| Compound | Symmetry | Case | measured | Functional | Remark | Result |
|---|---|---|---|---|---|---|
| In₃AlP₂ | Ibam, orthorhombic | in the Na₃AlP₂ lattice | - | DFT-PBEsol | without LO-TO splitting | top optical phonon 396 cm-1 |
| TlVF6 | R-3m | - | - | PET-MAD-S 1.6 (machine-learned potential) | - | elastic constant C44 2.84 GPa; Poisson's ratio (Hill average) 0.327; longitudinal speed of sound in a polycrystal 2.379 km/s; transverse speed of sound in a polycrystal 1.206 km/s; elastic Debye temperature 162.1 K |
| Hf₂Zr₂TiCrN₆ | C2, monoclinic | - | - | DFT-r2SCAN | not the ground state | mean distance from Ti to its 6 nearest neighbours 2.235 Å; mean distance from Cr to its 6 nearest neighbours 2.164 Å |
| CdHg3Te4 | R3m | at 0.5 GPa | - | DFT-PBEsol | - | lowest optical phonon at the zone centre (negative if imaginary) 17.79 cm⁻¹ |
| Cs3Na3As2 | R-3m | - | - | SevenNet-l3i5 (machine-learned potential) | - | elastic constant C44 6.45 GPa; Poisson's ratio (Hill average) 0.307; longitudinal speed of sound in a polycrystal 2.525 km/s; transverse speed of sound in a polycrystal 1.332 km/s; elastic Debye temperature 128.1 K |
| ScAlN₂ | P4/mmm, tetragonal | +3.6% (001) biaxial strain, out-of-plane dimension fixed | - | DFT-HSE06 | - | calculated smallest direct gap 1.925 eV |
| La₂SnSe₄ | C2/m, monoclinic | - | - | DFT-PBEsol | - | lowest optical phonon at the zone centre (negative if imaginary) 37.71 cm⁻¹ |
| NiAu | P4/nmm, tetragonal | at a pressure of 8 GPa | - | DFT-r2SCAN | - | density 15.74 g/cm³; mean distance to the nearest neighbour 2.490 Å; shortest distance from Ni to its first shell of neighbours 2.358 Å; change in volume -4.327 % |
| BaLaZn₂Ga₂ | P3̄m1, trigonal | - | - | DFT-r2SCAN | - | resistivity times mean free path, ρλ (along c) 73.07 10⁻¹⁶ Ω m² |
| Ba₃Sc₂S₆ | I4/mmm, tetragonal | - | - | DFT-r2SCAN | - | energy of formation -2.4 eV/atom |
| LiFeBr4 | Cmmm | - | - | PBE0 | - | calculated band gap 2.9 eV |
| Ga₃AlP₂Sb₂ | R3m, rhombohedral | - | - | rev-vdW-DF2 | - | calculated band gap 0.0 eV |
| Ti₂CuAl₃ | R3̄m, rhombohedral | +2.25% (112̄0) biaxial strain | - | DFT-HSE06 | - | lowest optical phonon at the zone centre (negative if imaginary) 112.9 cm⁻¹ |
| BSe | P-3m1 | - | - | GW (G₀W₀@HSE06) | - | calculated smallest direct gap 4.541 eV |
| fluorite-type PtGa₂ | - | - | resistivity = 19.05 μΩ cm (single crystal, 293 K, four-probe) | DFT-PBEsol | - | phonon-limited resistivity at 300 K 11 μΩ cm |
| AuAl | Pnma, orthorhombic | - | AuAl (phase not stated): formation enthalpy = -77.4 kJ/mol (assumed ordered) | TPSS | doubtful: it includes the strain energy of another functional's geometry | energy of formation -0.3 eV/atom |
| GeS2 | I-42d | +2.4% biaxial strain in the (110) plane, other dimensions held | - | DFT-r2SCAN | without LO-TO splitting | top optical phonon 393 cm-1 |
| MgHf₃C₄ | Pm3̄m, cubic | - | - | DFT-PBEsol | - | volume 12 Å³/atom |
| MoVS₂Se₂ | P3m1, trigonal | - | - | HSE06+D3(BJ) | doubtful | calculated band gap 0.3 eV |
| Nb8AsP7 | Cmm2 | +1.6% biaxial strain in the (010) plane | - | MACE-MPA-0 (machine-learned potential) | - | lowest optical phonon at the zone centre (negative if imaginary) 79.20 cm⁻¹ |
| HRhTe₂ | Pmn2₁, orthorhombic | - | - | rVV10 | - | volume 23 Å³/atom |
| Ga₂AsN | Cm, monoclinic | - | - | DFT-r2SCAN | - | volume 16 Å³/atom |
| RbKAuAs | Amm2, orthorhombic | - | - | WC | doubtful | hole mass (harmonic mean over directions) 1.390 m_e |
| body-centered cubic Nb | - | -1% (001) biaxial strain | - | vdW-DF-cx | - | density of states within about 0.2 eV of the Fermi level 1.513 states/eV per atom; mean Fermi velocity 5.657 10⁵ m/s; energy relative to the unstrained cell 2.636 meV/atom; mean in-plane stress, positive in tension -2.649 GPa |
| Rb2K2BeAs2 | R-3m | - | - | LDA+SOC | - | volume 33 Å³/atom |
| Mn₃FeNi₂ | P4/mmm, tetragonal | - | - | DFT-r2SCAN | - | net moment 2.2 μB/atom |
| Lu2AsBi | R-3m | +2.4% biaxial strain in the (0001) plane | - | CHGNet 0.3.0 (machine-learned potential) | - | energy relative to the unstrained cell 2.832 meV/atom; mean in-plane stress, positive in tension 0.679 GPa |
| SnGe₃Si₆ | Imm2, orthorhombic | -3% (100) biaxial strain | - | r²SCAN+rVV10 | - | volume 21 Å³/atom |
| MgCdInBi | Pmmm, orthorhombic | -2.4% uniaxial deformation along [001], cell otherwise fixed | - | DFT-PBEsol | - | density of states within about 0.2 eV of the Fermi level 0.413 states/eV per atom; mean Fermi velocity 9.417 10⁵ m/s; energy relative to the unstrained cell 3.298 meV/atom; uniaxial stress, positive in tension -1.710 GPa |
| MgMoCu₂ | P4/mmm, tetragonal | - | - | DFT-PBEsol | - | elastic Debye temperature 397.3 K |
| TaMo₃S₄Se₄ | P3m1, trigonal | - | - | r²SCAN+D3(BJ) | - | elastic constant C33 55.31 GPa; elastic constant C44 14.62 GPa; Poisson's ratio (Hill average) 0.235 |
| ScZrRu₂ | Fm3̄m, cubic | - | - | PET-OMAD-S (machine-learned potential) | without LO-TO splitting | top optical phonon 258 cm-1 |